First-principles data

We ran r²SCAN+rVV10 on Sr2GaSbO6 in I4/m and found that its cell volume per atom is 12.1 Å³ per atom.
When the (31-1) surface of TiNbN2 in C2/m is calculated with r2SCAN meta-GGA, the work function is 2.87 eV.
We ran r2SCAN meta-GGA on Na4LiInO4 in Pmmn and found that its cell volume per atom is 14.1 Å³ per atom.
We ran r2SCAN meta-GGA on the (001) surface of InTh5Te4 in P2/m (remark: on the first side of (001), next to Th) and found that its r2SCAN E_act for surface dissociation of CH4 (gas-phase initial state) is 0.51 eV, its energy barrier for CH4 dissociation from the molecularly adsorbed state (r²SCAN) is 0.72 eV, its r2SCAN TS energy for CH4 dissociation relative to the gas-phase molecule and clean surface is 0.51 eV and its adsorption energy ΔE_ads of CH4 dissociated into neighboring fragments, calculated with r2SCAN is -0.96 eV.
We ran HSE06 hybrid DFT on RbLiO in Cmce and found that its formation energy per atom is -1.37 eV atom⁻¹.
We ran r²SCAN, without spin-orbit coupling, over all directions on Mg2ZnO3 in C2/m and found that its effective mass of electrons is 0.33 m_e.
We ran r2SCAN meta-GGA on a ScTiN2(10-14) slab in R-3m and found that its hydrogen adsorption energy calculated with the r²SCAN functional is 0.42 eV, its sulfur adsorption energy calculated with the r²SCAN functional is -0.37 eV and its E_ads(H) − E_ads(S) (r2SCAN) is 0.79 eV.
We ran HSE06 hybrid DFT on beta-silver monoiodide in P63mc and found that its calculated direct gap Eg^dir is 2.53 eV and its calculated Eg (with SOC) is 2.26 eV. Experimentally, it has a band gap of 2.8 eV (wurtzite, 300 K) and a band gap of 2.8 eV.
When the (110) surface of Rb3TeF in Pm-3m is calculated with band alignment in G0W0 (on r²SCAN's bands), the ionisation energy of the most stable surface (G₀W₀) is 3.70 eV and the EA (G0W0) is -0.67 eV.
When dihafnium selenide (Hf2Se) in P63/mmc is calculated with r2SCAN meta-GGA, the E_surf for the lowest-energy termination of the most easily formed face is 1.26 J/m² and the work function ϕ of the energetically favoured termination of the easiest-to-form crystal face is 4.91 eV.
We ran HSE06 hybrid DFT on Na2(NH3)H2 in Cm and found that its calculated direct gap Eg^dir is 4.83 eV.
When PtRuP8F24 in Cmm2 is calculated with HSE06+D3 (remark: the magnetic order is undecided), the maximum atomic magnetic moment μ_max is 0.69 Bohr magnetons, the magnetic polarization J is 0.04 T and the energy gain of the FM state over the most stable alternative spin configuration is 0.0 meV per magnetic atom.
We ran r²SCAN+rVV10 on Hg2ZnTeSe2 in I-4m2 and found that its ρ_calc is 7.33 g/cm^3, its formation energy ΔEcp relative to the most competing phases is 45 meV atom⁻¹ and its E_coh is 2.22 eV atom⁻¹.
When an Ag2Mg2AlV3O12(010) slab in Cc is calculated with DFT (PBEsol), the ionization energy is 5.91 eV.
We ran r2SCAN meta-GGA on Ba6Ge2O in P21/c and found that its magnetic polarization J is 0.00 T.
When Ti2MnFe in Fm-3m (without spin polarization) is calculated with r2SCAN meta-GGA, the cell volume per atom is 12.8 Å³ per atom.
We ran r2SCAN meta-GGA on a NaCa3La3Cd6As6Se5(01-18) slab in P3m1 and found that its E_surf is 0.48 J/m².
We ran r2SCAN meta-GGA on Ta5Si3B in P63/mcm and found that its bulk modulus B0 is 235 GPa.
We ran DFT (PBEsol) on Ta7Rh21Pt12 in P-6m2 and found that its formation energy per atom is -0.45 eV atom⁻¹.
When ThCoGaH2 in P63/mmc is calculated with DFT (PBEsol), the modulus of rigidity is 35 GPa and the elastic modulus (E) is 98 GPa.
When a neutral oxygen vacancy in K2Li3MnO4 in I41/acd is calculated with r²SCANh, the vacancy-induced change in total magnetic moment is 0.00 Bohr magnetons.
When antifluorite dipotassium monosulfide is calculated with the study of doping limits (r²SCAN+rVV10, against HSE06's band edges), the Fermi-level limit for hole doping, measured upward from the top of the valence band is 0.62 eV and the E_CBM − E_pin for n-type doping is -0.58 eV.
When TlTaO4 in P2/c is calculated with HSE06 hybrid DFT, the calculated bandgap energy is 3.75 eV.
We ran r2SCAN meta-GGA on Y2(CO3)3 in Amm2 and found that its formation energy per atom is -2.40 eV atom⁻¹.
When Cu4Pd12S7 in I-43m is calculated with r2SCAN meta-GGA, the modulus of rigidity is 44 GPa and the elastic modulus (E) is 120 GPa.
We ran r2SCAN meta-GGA on the (001) face of tetrataenite (FeNi) and found that its E_surf is 2.64 J/m².
When a MoSn15Ge16Si31Br(001) slab in P1 is calculated with r2SCAN meta-GGA, the E_surf is 0.92 J/m².
When Lu3Ga5O12 in Ia-3d is calculated with HSE06 hybrid DFT, the calculated bandgap energy is 5.21 eV. Measurements on it find an optical gap of 5.53 eV (295 K, absorption onset).
We ran r2SCAN meta-GGA on Co8N in Fm-3m and found that its bulk modulus B0 is 221 GPa.
When La3V2N6 in I4/mmm is calculated with r2SCAN meta-GGA, the E_surf for the lowest-energy termination of the most easily formed face is 0.79 J/m² and the work function ϕ of the energetically favoured termination of the easiest-to-form crystal face is 1.84 eV.
We ran r2SCAN meta-GGA on a Mg2Ni3Pt(01-12) slab in R-3m and found that its work function is 4.12 eV.
When Lu14Si14O47 in C2/m is calculated with r2SCAN meta-GGA, the cell volume per atom is 12.8 Å³ per atom.